rhombohedral CaHgAsCl in R-3m, #166 / HSE06+D3(BJ) / mean atomic volume 23.9 Å^3/atom
rhombohedral Ba₄As₂BrI in R-3m, #166 / mBEEF / mean atomic volume 41.4 Å^3/atom
monoclinic Ca₄TaNbN₆ in C2, #5 / DFT-PBEsol / mean atomic volume 15.1 Å^3/atom
K2TeO4 in I4/mmm / DFT-PBEsol / mean atomic volume 15.0 Å^3/atom; vs measured: K2TeO4 (Pnma): volume = 18.52 Å³/atom (diffraction)